Computed values

BeAl2O4 in Pnma was studied in r²SCAN, where its volume per atom equals 8 A^3/atom. Experiment gives BeAl2O4 (Pnma) a volume of 8.16 Å³/atom (diffraction).
Within r²SCAN+rVV10, HgIn2Se4 in Pc is found to have a mass density of 6.20 g/cc, an energy relative to the most stable decomposition products of 5 meV per atom and an atomisation energy per atom of 2.98 eV atom⁻¹. Measurements on HgIn2Se4 (defect chalcopyrite, I-4) find a density of 6.3 g/cm³.
ScBeC in P4/nmm was studied in r²SCAN, where its enthalpy of formation equals -0.4 eV atom⁻¹.
KAgPb3 in I4mm was studied in LDA, where its mass density equals 8.56 g/cc and its D(E_F) equals 0.40 per eV per atom.
Within DD-RSH-CAM with spin-orbit coupling, Li2AgBiSe3 in Cc is found to have a computed energy band gap of 2.4 eV.
Within r²SCAN, LiBa2CuP2 in Pnma is found to have an enthalpy of formation of -1.0 eV atom⁻¹.
Within HSE06, AgCN in R3m is found to have a computed energy band gap of 4.2 eV.
Within r²SCAN, Y2Ti3MoO12 in P21/c is found to have a static dielectric constant κ of 68.
Within r²SCAN, Pb(NO3)F in Imm2 is found to have a volume per atom of 16 A^3/atom.
Within r²SCAN+rVV10, TlTe in I4/mcm is found to have an enthalpy of formation of -0.3 eV atom⁻¹. In the lab, TlTe (I4/mcm) shows a formation enthalpy of -45 kJ/mol (at 298 K, by electromotive force measurements).
Na3SrAu in Pmmn was studied in time-dependent LDA, where its energy loss at the strongest EEL peak by time-dependent density functional theory equals 5.9 eV.
Na4LiMg2AlF12 in R3 was studied in r²SCAN, of the electrons alone, at long wavelengths, where its refraction index equals 1.375 and its n_max − n_min equals 0.001.
Within r²SCAN, MgMoO4 in I41/amd is found to have a mass density of 4.08 g/cc and an atomisation energy per atom of 5.52 eV atom⁻¹.
ZnCN2 in I-4m2 was studied in HSE06, where its computed direct gap E_g^dir equals 4.97 eV.
pyrite-type ZnS2 was studied in HSE06, where its computed energy band gap equals 2.5 eV. In experiments on ZnS2 (Pa-3), the band gap is 2.7 eV.
CaAs2O6 in P-31m was studied in r²SCAN+rVV10, where its dn_avg/dP equals 0.57 10⁻³ per GPa, its maximum stress-optic coefficient equals 4.7 per TPa, its maximum M_2 (longitudinal acoustic mode) equals 1.22 10⁻¹⁵ s³/kg and its largest Brillouin scattering figure of merit n⁷p²/ρv equals 36.0 10⁻⁹ m² s/kg.
Na2CO3 in C2/m was studied in r²SCAN, where its volume per atom equals 11 A^3/atom. When it is measured, the volume is 11.56 Å³/atom (295 K, diffraction).
Within r²SCAN+rVV10, CuSe2Cl in I212121 is found to have a volume per atom of 24 A^3/atom.
CsAgTe in Pmma was studied in r²SCAN+rVV10, where its volume per atom equals 40 A^3/atom.
Within r²SCAN+rVV10, Nb6C7 in P-3m1 is found to have a computed energy band gap of 0.0 eV.
Within r²SCAN+rVV10, K3Sb in P63/mmc is found to have a mass density of 2.36 g/cc, an energy relative to the most stable decomposition products of -67 meV per atom and an atomisation energy per atom of 1.94 eV atom⁻¹. When it is measured, the density is 2.35 g/cm³ (Na3As type).
α-GeSe in Pnma was studied in r²SCAN, where its ion-clamped dielectric constant equals 14.32.
KBiS2 in R-3m was studied in r²SCAN+rVV10 (remark: without LO-TO splitting), where its ω_max(Γ) equals 258 cm⁻¹.
Within an optimally tuned hybrid with spin-orbit coupling, MgAlSbTe in Pmn21 is found to have a computed energy band gap of 2.5 eV.
Within r²SCAN+U, ZnCo2O4 in P2/m is found to have a computed direct gap E_g^dir of 1.89 eV. When ZnCo2O4 (Fd-3m) is measured, the optical gap is 2.26 eV (film, optical transmission).
Within r²SCAN, ZnInGaSe4 in I-4 is found to have a static dielectric constant κ of 10.
Na4LiAuBi2 in P-6m2 was studied in r²SCAN, where its mass density equals 5.55 g/cc, its energy relative to the most stable decomposition products equals 21 meV per atom, its atomisation energy per atom equals 2.22 eV atom⁻¹ and its D(E_F) equals 0.03 per eV per atom.
Within r²SCAN+rVV10, ordered K0.52Na0.48Cl in C2/m is found to have an enthalpy of formation of -2.2 eV atom⁻¹.
Ta5VRu2 in I4/mmm was studied in r²SCAN+rVV10, where its mass density equals 15.02 g/cc, its atomisation energy per atom equals 7.80 eV atom⁻¹ and its D(E_F) equals 0.45 per eV per atom.
Within r²SCAN, TlSeH in P21/m is found to have a mass density of 6.49 g/cc, an energy relative to the most stable decomposition products of 13 meV per atom and an atomisation energy per atom of 2.55 eV atom⁻¹.
Pr3Mg2Au3Pb in Amm2 was studied in r²SCAN, where its enthalpy of formation equals -0.8 eV atom⁻¹.
Ti2NbIn in P4/mmm was studied in r²SCAN+rVV10 (remark: the magnetic order is undecided), where its total magnetic moment per atom equals 0.0 Bohr magnetons per atom.